Calculated properties

* Ac(HF2)3 (Pm-3): HSE06 hybrid DFT (remark: without LO-TO splitting) top optical phonon 1382 cm⁻¹
* ZnCaNI (P6_3mc): r2SCAN meta-GGA density 5.10 g/cm³, energy above competing phases 336 meV/atom, cohesive energy 3.10 eV/atom
* PbSb2S4 (R-3m): r2SCAN meta-GGA electronic permittivity 13.66, lowest optical vibration 30 cm⁻¹, highest vibration at Γ, with the longitudinal shift 270 cm⁻¹
* Sr(SCN)2 (C2/c): r2SCAN meta-GGA (remark: without LO-TO splitting) top optical phonon 2098 cm⁻¹
* Ni2TiNa (Fm-3m): r2SCAN meta-GGA density 5.65 g/cm³, energy above competing phases 617 meV/atom, cohesive energy 3.48 eV/atom, states at Fermi level 0.75 per eV per atom
* In2Te3Se2 (Cmc2_1): r2SCAN+rVV10, averaged at 300 K mean hole mass 0.42 mₑ
* AgI3 (P-6m2): r2SCAN meta-GGA volume 39 Å³ per atom
* CsAgTe (P4/nmm): r2SCAN+rVV10 density 5.86 g/cm³, energy above competing phases 36 meV/atom
* uranium trioxide (P6_3/mmc): HSE06 hybrid DFT calculated band gap 3.2 eV [observed: UO3 (phase not stated): band gap = 2.3 eV]
* InHSe2 (Cmc21): vdW-DF-cx energy of formation -0.3 eV per atom
* ordered Hf0.75Zr0.25N (Pm-3m): linear response in PBEsol electron-phonon coupling λ 0.68
* CsCaCl3 (I4/mcm): r2SCAN+rVV10 energy of formation -2.7 eV per atom
* ThLa2S4 (I-42d): r2SCAN meta-GGA volume 23 Å³ per atom
* antifluorite Rb2Se (Fm-3m): r2SCAN meta-GGA volume 43 Å³ per atom [observed: volume = 42.97 Å³/atom (diffraction)]
* Ba2CaHg (P4/mmm): r2SCAN meta-GGA width of the clear window above the lowest plasmon 0.00 eV, width of the hyperbolic range of photon energy 0.00 eV, chroma C* 9, lightness L* 80, redness a* 8, yellowness b* -3
* bismuth bromide (C2/m): HSE06+D3 volume 34 Å³ per atom [observed: volume = 36.37 Å³/atom (diffraction)]
* Pb3BaS4 (Pm-3m), start: r²SCAN: G0W0@r2SCAN least direct gap by G0W0 from r2SCAN 1.28 eV, excess of the least direct gap over the band gap by G0W0 from r2SCAN 0.00 eV
* Ti3AlN (P63/mmc): DFT (PBE) energy of formation -0.9 eV per atom
* ScGeH (Cmcm): linear response in r2SCAN electron-phonon coupling λ 0.40
* BaRh2P2 (I4/mmm): r2SCAN meta-GGA phonon-limited resistivity at 300 K along the best direction in r2SCAN 32.32 μΩ cm
* Bi2Pd (Fm-3m): phonons alone in PBEsol, at 300 K mean free path of electrons at 300 K 15.7 nm
* AlCu2Y (Fm-3m): r2SCAN meta-GGA net moment 0.0 μB per atom
* Sn3PbTe4 (Pm-3m): r2SCAN meta-GGA bulk modulus 43 GPa
* Cr2SeS2 (P-1): HSE06 hybrid DFT calculated band gap 1.0 eV
* CoP2 (P21/c): DFT (PBEsol) energy of formation -0.7 eV per atom
* AuCsO2 (Cmcm): r2SCAN+rVV10 energy of formation -0.9 eV per atom
* AgRbTe (P2_13): r2SCAN, averaged at 300 K mean hole mass 1.33 mₑ
* HfNaF5 (Cmcm): r2SCAN, of the electrons alone, at long wavelengths refractive index 1.431, birefringence 0.045
* MgCa5P4 (P2_1/m), start: r²SCAN: GW (G0W0@r2SCAN) calculated band gap 2.4 eV
* CsScS2O8 (P-3): r2SCAN+rVV10 net moment 0.0 μB per atom
* CdAc2O4 (P2_1/c): r2SCAN meta-GGA calculated band gap 2.2 eV
* VLi3O3 (R3m): r2SCAN meta-GGA calculated band gap 0.7 eV